Q: What does vdW-DF-cx give for rock-salt HfN in Fm-3m?
A: The bulk modulus B is 281 GPa.
Experiment gives it a bulk modulus of 306 GPa (rock salt).

Q: What does GFN1-xTB (tight binding) give for Ga5AlAs6 (gallium aluminum arsenide) in Cm?
A: The bulk modulus B is 54 GPa.

Q: What does PET-OMat-S (machine-learned potential) give for SrMnCO2 in Pmmm?
A: The bulk modulus B is 115 GPa.

Q: What does PBE give for CdAl2O4 (cadmium aluminum oxide) in Fd-3m (on the lattice of ZnAl2O4)?
A: The bulk modulus B is 269 GPa.

Q: What does PBEsol give for BeTe (beryllium telluride) in Fm-3m?
A: The bulk modulus B is 74 GPa.
As measured, BeTe (F-43m) has a bulk modulus of 66.8 GPa.

Q: What does PET-MAD-S 1.6 (machine-learned potential) give for Cu3PAs in Cmme?
A: The bulk modulus B is 100 GPa.

Q: What does PET-OMat-S+D3(BJ) (machine-learned potential) give for Hg2STe in P3m1 (on the lattice of Cd2STe)?
A: The bulk modulus B is 50 GPa.

Q: What does PET-OMAD-S (machine-learned potential) give for rock-salt TaC in Fm-3m?
A: The bulk modulus B is 307 GPa.
In experiments on TaC (Fm-3m), the bulk modulus is 344 GPa (room-temperature experiment of Brown et al. 1966).

Task: estimate the MACE-MPA-0 (machine-learned potential) result for Hg3ZnS2Se2 in Cm.
Answer: bulk modulus B 47 GPa

Task: estimate the EAM (force field) result for Ta4Co7Cu in C2/m.
Answer: bulk modulus B 187 GPa

Q: What does PET-OMAD-S (machine-learned potential) give for ordered In0.5Al0.5Bi in R-3m?
A: The bulk modulus B is 47 GPa.

Task: estimate the PBE result for Mg3ZnSSe3 in R3m.
Answer: bulk modulus B 50 GPa

Task: estimate the rigid-ion Morse (force field) result for TiMg2GeO6 in R3.
Answer: bulk modulus B 175 GPa

Task: estimate the optB88-vdW result for AgBiO2 (silver bismuth oxide) in R-3m.
Answer: bulk modulus B 84 GPa

Task: estimate the PBEsol result for Mo in Im-3m.
Answer: bulk modulus B 280 GPa
Experimentally, it has a bulk modulus of 272.5 GPa (bcc).

Task: estimate the PET-OMAD-S (machine-learned potential) result for ordered HfW0.5Mo0.5Si4 in Cmm2.
Answer: bulk modulus B 163 GPa